Calculated properties

Task: estimate the an optimally tuned hybrid (PBE-based, with a spin-orbit correction) result for LuWN3 (R3c, no. 161).
Answer: calculated difference between the minimum direct gap and the fundamental gap with the optimally tuned hybrid functional 0.12 eV

Q: What does the study of a defect in HSE06 (in r²SCAN's lattice) give for Mn on Ga's site in InGaN2 (I-42d)?
A: The depth of the defect donor level from the conduction band edge (HSE06 hybrid functional) is 0.56 eV and the HSE06 depth of the defect's deepest level from the nearer band edge is 0.56 eV.

Task: estimate the DFT (r2SCAN) result for TiO2(B).
Answer: ρ 3.72 g/cc, energy relative to the most stable decomposition products -149 meV per atom and cohesion energy 6.78 eV atom⁻¹
In experiments on it, the density is 3.73 g/cm³ (TiO2(B), monoclinic). In experiments on TiO2 (phase not stated), the cohesive energy is 6.59 eV per atom (atomization enthalpy at 298 K, from measured heats, thermochemical cycle).

Q: What does DFT (r2SCAN) give for Ba3Ag11 (Immm, no. 71)?
A: The ρ is 7.80 g/cc, the energy relative to the most stable decomposition products is 21 meV per atom, the cohesion energy is 2.87 eV atom⁻¹ and the Fermi-level density of states is 0.32 per eV per atom.

Q: What does DFT (r2SCAN) give for ZrNb3 (Immm)?
A: The bulk modulus B_0 is 144 GPa.

Q: What does DFT (r2SCAN) give for ZrCoSi (Pnma, no. 62)?
A: The elongation of the equilibrium crystal shape is 1.11, the flatness of the minimum-surface-energy crystal shape is 1.05, the area fraction of the dominant facet family in the Wulff shape is 27 %, the average surface energy γ_avg of the Wulff particle is 2.14 J/m2, the formation energy of a 5 nm nanoparticle is -0.564 eV atom⁻¹ and the equilibrium morphology sphericity is 0.95.

Task: estimate the r²SCAN+rVV10 result for Ti(NO3)4 (P21/c, no. 14).
Answer: energy of the self-trapped hole level above the valence band maximum 2.98 eV and STH binding energy 1.063 eV

Task: estimate the DFT (r2SCAN) result for Ag8Hg4CoGe3O16 (C2, no. 5).
Answer: atomic volume 15.1 Å3/atom

Task: estimate the DFT (r2SCAN) result for Cu2Al2SeS3 (C2).
Answer: electron density-of-states effective mass 0.27 m0, hole DOS mass 1.28 m0, minimum interband spacing to the next-higher band over near-edge electron states 0.24 eV, lightest principal electron mass 0.26 m0, electron effective mass in the heaviest direction 0.30 m0 and splitting between the spin-up and spin-down conduction band minima 0.00 eV

Task: estimate the DFT (r2SCAN) result for the (103) face of SrMg8Hg16Cd7S32 (I-42m, no. 121).
Answer: surface energy σ 0.45 J/m2

Task: estimate the DFT (r2SCAN) result for Co2Mn3O8 (Pmn21, no. 31).
Answer: ρ 5.29 g/cc, energy relative to the most stable decomposition products -7 meV per atom and cohesion energy 5.03 eV atom⁻¹
Experiment gives Co2Mn3O8 (Pmn21) a density of 5.13 g/cm³ (orthorhombic).

Q: What does hybrid DFT (HSE06) give for Ag2SiP2 (I-42d, no. 122)?
A: The magnetic moment is 0.00 μ_B/atom.

Q: What does r²SCAN+U give for Ti3V5O16 (Cm, no. 8)?
A: The OH* binding free energy ΔG_OH is -0.51 eV, the overpotential for the oxygen evolution reaction (OER) is 0.85 V, the ΔG(OH* → O*) is 1.42 eV and the absolute deviation of the OH* → O* reaction free energy from 1.6 eV is 0.18 eV.

Q: What does DFT (r2SCAN) give for the (104) face of LaTa2Ir2 (I4/mmm, no. 139)?
A: The surface energy σ is 1.92 J/m2.

Task: estimate the HSEsol result for SrPb7Al16Te32 (I422).
Answer: ρ 5.76 g/cc and energy relative to the most stable decomposition products 5 meV per atom

Q: What does hybrid DFT (HSE06) give for AgPdZr2F11 (C2/m, no. 12)?
A: The calculated bandgap energy is 3.16 eV.

Q: What does DFT (r2SCAN) give for an interstitial F atom (F_i) in BaMg8Al4 (I4/mmm, no. 139)?
A: The F–host binding energy for a single guest atom is 4.97 eV, the change in cell volume induced by one extra fluorine atom is 0.5 Å^3 and the net cell magnetic moment change ΔM for one added F atom is 0.00 μB.

Task: estimate the DFT (r2SCAN) result for Li6Er(BO3)3 (P21/c, no. 14) (remark: 4f moments left out).
Answer: magnetic moment 0.00 μ_B/atom

Task: estimate the DFT (r2SCAN) result for the (10-11) face of Chevrel-phase TlMo6S8.
Answer: r2SCAN-calculated energy of nondissociative adsorption of CO2 -0.34 eV

Task: estimate the DFT (r2SCAN) result for the (10-14) surface of MgGeO3 (R3c) (remark: may be polar).
Answer: surface energy σ 1.58 J/m2

Task: estimate the DFT (r2SCAN) result for γ-Ca2GeO4.
Answer: shear modulus 48 GPa and Young's modulus 123 GPa

Q: What does r²SCAN+D4 give for V2O2(OH)3 (Cm, no. 8)?
A: The bulk modulus B_0 is 96 GPa.

Q: What does DFT (r2SCAN) give for PtSnO4 (P2/m, no. 10)?
A: The shear modulus is 92 GPa and the Young's modulus is 241 GPa.

Q: What does DFT (r2SCAN) give for β-Li3PO4 (Pmn21, no. 31)?
A: The atomic volume is 9.6 Å3/atom.
In the lab, Li3PO4 (Pmn21) shows a volume of 9.72 Å³/atom (diffraction).

Q: What does a hybrid's calculation of manganese's light (HSE06 ΔSCF on r²SCAN+U's structure, scaled to measurement) give for ZnSb2F8 (C2/m, no. 12)?
A: The Mn²⁺ photoluminescence (PL) energy is 2.165 eV.

Q: What does DFT (PBEsol) give for the (0001) face of Ti2AsTe2 (R-3m, no. 166)?
A: The surface energy σ is 0.09 J/m2.

Q: What does DFT (r2SCAN) give for Sr2Cu6P5 (I4/mmm, no. 139)?
A: The E_form is -0.53 eV atom⁻¹.

Task: estimate the DFT (r2SCAN) result for the (110) face of Hg3ZnS4 (P-43m, no. 215).
Answer: surface energy σ 0.30 J/m2

Q: What does DFT (r2SCAN) give for the (110) face of ZrTaTc2 (Fm-3m, no. 225)?
A: The surface energy σ is 2.73 J/m2.

Task: estimate the HSE06 with spin-orbit coupling where it matters, at 300 K result for CdAl4Sb4S (R3m, no. 160).
Answer: HSE06 hole DOS mass 0.42 m0

Q: What does DFT (r2SCAN) give for the (0001) face of YPt2Al (P63/mmc, no. 194)?
A: The surface energy σ is 1.54 J/m2.

Q: What does r²SCAN+U give for CuFeO3 (R-3, no. 148)?
A: The calculated smallest direct gap is 0.79 eV.